r²SCAN gives LiNaB2O4 (space group R3) a volume of 9.8 Å³/atom.
r²SCAN predicts that ReMg2LiO6 (space group R3) has a volume of 10.3 Å³/atom.
r2SCAN+rVV10 predicts that LiSbS2 (space group P21/m) has a volume of 22.5 Å³/atom.
r2SCAN+rVV10 gives ZrTiSe4 (space group P2/c) a volume of 23.9 Å³/atom. As measured, ZrTiSe4 (P2/m) has a volume of 23.13 Å³/atom (diffraction).
r²SCAN gives BaLi3 (space group P-3m1) a volume of 33.8 Å³/atom.
rev-vdW-DF2 gives LaLiSi (space group P4/nmm) a volume of 22.3 Å³/atom.
r²SCAN predicts that IrNaS2 (space group P63/mmc) has a volume of 18.2 Å³/atom.
r²SCAN predicts that Ga2MgSiN4 (space group I-42m) has a volume of 10.9 Å³/atom.
r²SCAN predicts that Mg2Tl (space group Pnma) has a volume of 22.9 Å³/atom.
r²SCAN gives Li2Th(CN2)3 (space group P3112) a volume of 12.9 Å³/atom.
r2SCAN+rVV10 predicts that CaBiI (space group Cmcm) has a volume of 36.5 Å³/atom.
r²SCAN predicts that Rh3Pb (space group Pm-3m) has a volume of 15.8 Å³/atom.
r²SCAN gives TbHgPb (space group P-62m) a volume of 26.9 Å³/atom.
r2SCAN+D4 gives TiO5S (space group Cc) a volume of 11.8 Å³/atom. Experimentally, TiO5S (Pnma) has a volume of 12.95 Å³/atom (298 K, diffraction).
r²SCAN predicts that TaH2 (space group Pnma) has a volume of 7.7 Å³/atom.
r2SCAN+D4 gives β-TaON a volume of 10.6 Å³/atom. In experiments on it, the volume is 10.76 Å³/atom (diffraction).